First-principles data

According to r2SCAN meta-GGA, Mo₈Cr in I4/mmm, tetragonal (ε_biax = +2% in the (001) plane) has an electronic density of states near the Fermi level (within about 0.2 eV) of 0.595 states/eV per atom and an average in-plane stress (tensile positive) of 10.18 GPa. According to TASK, C5H13Cl3N2Zn in P21 (at 6 GPa) has a theoretical E_g (direct) of 7.440 eV. According to HSE06 hybrid DFT, Pt2Mg3 in P-3m1 has an atomic volume of 18.5 A^3/atom. At the DFT (PBEsol) level, Sr2NiCu in P63/mmc shows an electronic density of states near the Fermi level (within about 0.2 eV) of 0.753 states/eV per atom, a G_VRH of 11.03 GPa, an aggregate Young's modulus Y (VRH) of 29.04 GPa, an elastic modulus C11 of 63.44 GPa, an elastic modulus C12 of 26.05 GPa and an elastic modulus C13 of 10.93 GPa. According to PET-OMat-S (machine-learned potential), Y₃Rh₂NiIn₃ in P6̄2m, hexagonal (remark: without LO-TO splitting) has a maximum zone-center phonon frequency (no LO-TO splitting) of 182 cm-1. According to r2SCAN meta-GGA, BaFeS₂O₈ in P3̄m1, trigonal has a maximum local spin moment of 3.595 μ_B. According to EAM (force field), Pd₃PtNi₆ in Cm, monoclinic (ordered, space group Cm, 41% unlike pairs) has a compression modulus of 171 GPa. At the SevenNet-l3i5 (machine-learned potential) level, TaNbMo₁₂ in R3̄, rhombohedral (ε_biax = +0.75% in the (0001) plane) shows a strain energy of 1.124 meV/atom and an average in-plane stress (tensile positive) of 1.446 GPa. At the PBEsol+U level, BaSrZrTiO₆ in F4̄3m, cubic shows an atomic volume of 13.4 A^3/atom. At the PET-OMAD-S (machine-learned potential) level, Ge₃Si₆C in Imm2, orthorhombic shows a G_VRH of 54.14 GPa, an aggregate Young's modulus Y (VRH) of 136.3 GPa, an isotropic Poisson ratio (VRH) of 0.259, an empirically predicted hardness H_V of 8.175 GPa, an isotropic aggregate V_P of 6.828 km s⁻¹ and a shear sound speed (polycrystalline) of 3.893 km s⁻¹. At the HSE06 hybrid DFT level, Ti₆N₆TeS₂ in P3̄1m, trigonal shows a formation energy per atom of -1.37 eV per atom. At the DFT (PBEsol) level, Ni₆CoAl in P4/mmm, tetragonal shows a crystallographic density D_x of 8.540 g/cm3, a mean NN distance of 2.445 angstrom, a cell length a of 3.486 angstrom, a unit-cell parameter c of 7.008 angstrom and a mean first-shell distance ⟨R⟩ for the Ni site of 2.596 angstrom. According to PET-OMat-S (machine-learned potential), Ca3HgO in Pm-3m has a compression modulus of 49 GPa. At the r2SCAN meta-GGA level, Mg₃Cd₃Se₅Te in P3m1, trigonal shows a conduction-band effective mass of 0.16 m0. According to r2SCAN meta-GGA, MoPt₂Co in Cmcm, orthorhombic (remark: doubtful) has a reflectance R at λ = 589 nm of 62.79 %, a refractive index at a wavelength of 589 nm of 4.645, an extinction coefficient κ (λ = 589 nm) of 4.250, a refractive index at a wavelength of 193 nm of 1.256 and an extinction coefficient κ (λ = 193 nm) of 2.306. According to DFT (PBEsol), Pd₅Ni in C2/m, monoclinic (remark: without LO-TO splitting) has a maximum zone-center phonon frequency (no LO-TO splitting) of 245 cm-1. According to DFT-LDA, UIr in P2₁/c, monoclinic has a magnetic moment of 0.42 μ_B/atom. Measurements on it find a saturation moment per atom of 0.25 μB (2 K, magnetisation along the easy axis). At the DFT (PBEsol) level, NiLiAs in F4̄3m, cubic shows a compression modulus of 96 GPa. According to MACE-MPA-0+D3(BJ) (machine-learned potential), SiGeSb₂Se₆ in R3̄, rhombohedral (ordered, space group R3̄, 100% unlike pairs) has a formation energy per atom of -0.30 eV per atom. At the HSE06 hybrid DFT level, CdTe in R3m, rhombohedral shows an atomic volume of 35.4 A^3/atom. In the lab, CdTe (F-43m) shows a volume of 34.01 Å³/atom (diffraction). At the Stillinger-Weber (force field) level, HgCdSeTe in P3m1, trigonal (uniaxial strain ∥ [11̄00]: +2.4%, transverse dimensions constant) shows a strain energy of 4.072 meV/atom and a uniaxial stress σ (positive in tension) of 1.747 GPa. According to DFT (PBEsol), MnRh₂In in P4/mmm, tetragonal ((001) in-plane biaxial strain of +2%, no out-of-plane cell relaxation) has an electronic density of states near the Fermi level (within about 0.2 eV) of 0.717 states/eV per atom, an average electron speed at the Fermi level of 2.298 10⁵ m/s, a spin polarization around the Fermi energy of 69.64 %, a maximum local spin moment of 3.655 μ_B, a strain energy of 14.37 meV/atom and an average in-plane stress (tensile positive) of 7.264 GPa. At the optB86b-vdW+U level, Mn₂GeCl₆ in C2/m, monoclinic (UUDD spin arrangement) shows a maximum local spin moment of 4.641 μ_B and an energy relative to the ferromagnetically initialized state of 0.023 meV per Mn atom. At the r2SCAN meta-GGA level, SnBi₂HfO₆ in R3, rhombohedral shows a direction-averaged hole mass m_h (harmonic mean) of 0.785 m0, an elastic modulus C11 of 157.0 GPa, an elastic modulus C12 of 141.9 GPa, an elastic modulus C13 of 37.70 GPa and an elastic modulus C33 of 75.93 GPa. According to HSE06 hybrid DFT, Al₂LaSi₂ in P4/mmm, tetragonal has a theoretical band gap E_g of 0.00 eV. At the rVV10 level, HfNbSe₄ in P3̄m1, trigonal shows a wavenumber of the lowest-lying optical phonon at the Brillouin zone centre (negative if imaginary) of 17.02 cm-1. At the r2SCAN meta-GGA level, B-V2O5 in C2/c shows a mean distance d_avg of the 6 nearest atoms from the V site of 1.907 angstrom. According to HSE06 hybrid DFT, LaPtSbO₆ in P312, trigonal (ε_biax = -1.6% in the (101̄0) plane) has a theoretical band gap E_g of 4.22 eV. According to HSE06 hybrid DFT, Li₇Al in P1̄, triclinic has a theoretical band gap E_g of 0.00 eV. At the HSE06 hybrid DFT level, PdNiInSn in P4mm, tetragonal (-1.2% axial strain in the [001] direction) shows an electronic density of states near the Fermi level (within about 0.2 eV) of 0.262 states/eV per atom and an average electron speed at the Fermi level of 9.228 10⁵ m/s. According to r2SCAN meta-GGA, LaYO₃ in Imma, orthorhombic (ε_biax = -1% in the (100) plane) has a conduction-band effective mass of 0.94 m0. According to r²SCAN+rVV10, Y₂ScZn₆Al₆ in Fmmm, orthorhombic (-2.4% axial strain in the [001] direction) has an electronic density of states near the Fermi level (within about 0.4 eV) of 0.250 states/eV per atom, a strain energy of 5.502 meV/atom and a uniaxial stress σ (positive in tension) of -4.265 GPa.